antifluorite potassium monoxide by PET-OMAD-S (machine-learned potential) => volume per atom 21.2 A^3/atom; vs lab value: volume 22.22 Å³/atom (diffraction)
Nb2MoRu [P4/mmm] by PBEsol => enthalpy of formation -0.22 eV per atom
Cd2SeS [Cm] by PET-OMAD-S (machine-learned potential) => volume per atom 26.4 A^3/atom
Cr3Si-type trimolybdenum silicide by PBEsol => Voigt-Reuss-Hill Poisson ratio ν_VRH 0.279, polycrystalline P-wave velocity 7.065 km s⁻¹
TiMo3 [Cmmm] by r2SCAN => lowest zone-center optical phonon frequency (negative if imaginary) 108.4 cm-1
antifluorite dimagnesium plumbide by TPSS => density of electronic states g(E) within roughly 0.4 eV on either side of the Fermi level 0.129 states/eV per atom
AlInN2 [R-3m] by PBEsol => K_0 215 GPa
hcp Hf [P63/mmc] by revPBE => volume per atom 22.9 A^3/atom; vs lab value: volume 22.38 Å³/atom (diffraction)
MoSiAs [P4/nmm] by r2SCAN => volume per atom 15.4 A^3/atom
stishovite (SiO2) [P42/mnm], at 7.5 GPa by PBE0@PBE => calculated bandgap energy 8.68 eV; vs lab value: SiO2 (P42/mnm) at ambient pressure: optical gap 8.75 eV (single crystal, 290 K, optical absorption threshold)
fluorite-type lutetium dihydride [Fm-3m] by PBEsol => electron-phonon mass enhancement parameter λ 0.271, electron MFP at 300 K 11.76 nm
Mo2NbCN2 [P3m1], on the lattice of Ta2NbCN2 by PBEsol => ρλ along the c-axis 23.35 10⁻¹⁶ Ω m²